## ordered InP$_{0.2}$As$_{0.8}$ (Imm2, No. 44), (100)-plane biaxial strain: +1.5%
r2SCAN meta-GGA results
remark: doubtful: the gap is so narrow that the bands may be crossed or inverted
calculated E$_g$ (direct): 0.027 eV

## Au$_4$Cu (I4/mmm, No. 139)
MACE-MPA-0 (machine-learned potential) results
lowest zone-center optical phonon frequency (negative if imaginary): 43.70 cm^-1

## InGa$_4$P$_4$Sb (Imm2, No. 44), (001)-plane biaxial strain: -1%
GFN1-xTB (tight binding) results
strain energy per atom: 1.469 meV atom⁻¹
average of the two in-plane principal stresses (tension taken as positive): -0.995 GPa

## CaCoSb$_2$ (P4/nmm, No. 129), 4 GPa
DFT-LDA results
density of states N(E) averaged over approximately E$_F$ ± 0.2 eV: 0.583 states/eV per atom
spin polarization around the Fermi energy: 8.11 %
maximum site-projected spin moment: 0.484 Bohr magnetons
orbital part of the moment on the most strongly magnetic element: 0.035 Bohr magnetons

## Zr$_4$C$_2$TeSe (P-6m2, No. 187)
r2SCAN meta-GGA results
elastic stiffness coefficient c$_{33}$: 289.1 GPa
elastic stiffness coefficient c$_{44}$: 118.1 GPa
isotropic Poisson ratio (VRH): 0.219
longitudinal sound velocity v$_l$ (polycrystalline): 6.362 km s⁻¹
transverse elastic wave velocity in the polycrystal: 3.816 km s⁻¹
Debye temperature Θ$_D$ from the average sound velocity: 485.4 K

## GaAl$_4$P$_4$Bi (R3m, No. 160)
WC results
density of states N(E) averaged over approximately E$_F$ ± 0.2 eV: 0.091 states/eV per atom

## NaAl$_2$TaO$_6$ (R-3, No. 148)
DFT (PBEsol) results
remark: doubtful
hole effective mass m$_h$* harmonically averaged over directions: 2.396 m_e

## Ca$_2$Co$_3$Au (R-3m, No. 166)
HSE06 hybrid DFT results
calculated E$_g$: 0.00 eV

## Ag2CdSiSe3Te (Cm), at 0.5 GPa
DFT (PBEsol) results
atomic volume: 26.0 Å3/atom

## SnTiS$_2$Se$_2$, atomically thin sheet
DFT-LDA results
density of states N(E) averaged over approximately E$_F$ ± 0.2 eV: 0.162 states/eV per atom

## In$_2$GaAs$_3$ (C2/m, No. 12), 4 GPa
HSE06 hybrid DFT results
calculated E$_g$: 0.00 eV

## Cu$_2$CrGaO$_4$ (P-3m1, No. 164), up-up-down spin configuration
r2SCANh results
calculated E$_g$: 2.46 eV
lab value: CuGa0.5Cr0.5O2 (alloy, rhombohedral delafossite, R-3m): band gap = 2.79 eV (film, 300 K, UV-Vis transmittance)